Computed values

Crystal & Space group & System & Theory & Remark & Work function [eV] & observed \\
\hline
tetragonal Y$_{4}$AgZn & No. 123 & (110) facet, 7.5 Å film & HLE17 & - & 3.1 & - \\
trigonal RuRh$_{2}$ & No. 164 & (11$\bar{2}$0) facet, 4.0 Å film & r²SCAN & - & 4.3 & - \\
monoclinic Zn$_{4}$Ga$_{5}$Al$_{2}$ & No. 12 & (001) facet, 12.1 Å film & r²SCAN & - & 4.4 & - \\
Hf$_{2}$PtSe$_{4}$Te$_{2}$ & - & Te-site Bi ($\mathrm{Bi_{Te}}$) (next to 2 Hf and 1 Pt) in a sheet, 1 in 10 & GGA-PBEsol & doubtful & 4.6 & - \\
cubic TiRhCoZn & No. 216 & (110) facet, 8.3 Å film & HSE & - & 4.4 & - \\
cubic EuHg & No. 221 & (110) facet, 13.4 Å film & GGA-PBEsol & - & 3.0 & - \\
tetragonal ordered W$_{0.5}$Mo$_{0.5}$Pt$_{2}$ & No. 123 & (110) facet, 7.8 Å film & HSE & - & 5.0 & - \\
tetragonal Mg$_{5}$Zn & No. 123 & (110) facet, 8.9 Å film & DFT-LDA & - & 3.9 & - \\
trigonal Co$_{6}$PdNi & No. 156 & (11$\bar{2}$0) facet, 5.0 Å film & r²SCAN & - & 4.5 & - \\
tetragonal Y$_{2}$ZnIn & No. 123 & (110) facet, 7.6 Å film & r²SCAN & - & 3.7 & - \\
hexagonal Nb$_{4}$SnC$_{2}$S & No. 187 & (11$\bar{2}$0) facet, 6.5 Å film & GGA-PBEsol & - & 3.9 & - \\
hexagonal Sc$_{3}$Zr & No. 187 & (11$\bar{2}$0) facet, 9.8 Å film & TM & - & 3.2 & - \\
orthorhombic Ir$_{6}$Zn$_{5}$Ge & No. 65 & (010) facet, 12.7 Å film & r2SCAN+SOC & - & 5.0 & - \\
trigonal Ni$_{2}$AgCuAl$_{6}$ & No. 156 & (11$\bar{2}$0) facet, 4.1 Å film & r²SCAN & - & 4.6 & - \\
tetragonal Y$_{4}$Ga$_{2}$O & No. 139 & (100) facet, 11.2 Å film & r²SCAN & - & 3.0 & - \\
tetragonal Ru$_{2}$CuAl$_{3}$ & No. 129 & (100) facet, 6.3 Å film & HSE & - & 4.9 & - \\
orthorhombic Mn$_{3}$Fe$_{2}$Co & No. 35 & (010) facet, 3.9 Å film & r²SCAN & - & 4.3 & - \\
Ta3B2 & P4/mbm & (101) surface, 5.8 Å film & HSE & - & 3.8 & - \\
Sc$_{4}$FeGa & - & (010)-oriented slab, about 12 Å thick (on the ordered crystal's own axes), with Ti for the outermost Sc & r²SCAN & - & 3.7 & - \\
cubic ZrAuGa & No. 216 & (110) facet, 8.8 Å film & HSE & - & 3.9 & - \\
tetragonal ordered W$_{0.5}$Mo$_{0.5}$Ge$_{2}$ & No. 123 & (110) facet, 4.7 Å film & HSEsol & - & 4.7 & - \\
ScRu3Sn2 & P-3m1 & (10-10) surface, 3.9 Å film & HSE & - & 3.1 & - \\
half-Heusler ScPtSn & - & (110) facet, 4.5 Å film & GGA-PBEsol & - & 4.0 & - \\
CoAu3Cu2Sn6 & C2/m & (100) surface, 13.0 Å film & GGA-PBEsol & - & 4.7 & - \\
RuCo$_{4}$Al$_{5}$ & - & (101)-oriented slab, about 11 Å thick ({510} on the underlying cubic axes), with Ge for the outermost Al & HSE & doubtful & 4.5 & - \\
C40 vanadium disilicide & No. 180 & (11$\bar{2}$0) facet, 7.5 Å film & HSE & - & 4.4 & VSi2 (P6422): work function 4.63 eV (photoemission in ultrahigh vacuum) \\
CoPt$_{2}$Ni$_{2}$Si$_{4}$ & - & (11$\bar{2}$0)-oriented slab, about 8 Å thick & N12 & - & 4.7 & - \\
orthorhombic NbAu$_{2}$ & No. 63 & (001) facet, 4.8 Å film & SOGGA & - & 4.7 & - \\
SrNiIn4 & Cmcm & (110) surface, 4.3 Å film & r²SCAN & - & 3.7 & - \\
hexagonal MgScAu$_{2}$ & No. 194 & (11$\bar{2}$0) facet, 11.3 Å film & r²SCAN & - & 4.0 & - \\
hexagonal Nb$_{2}$FeGa$_{3}$ & No. 194 & (10$\bar{1}$0) facet, 13.1 Å film & r²SCAN & doubtful & 4.2 & - \\
rhombohedral chromium gallium carbide & No. 160 & (11$\bar{2}$0) facet, 7.1 Å film & GGA-PBEsol & - & 4.2 & - \\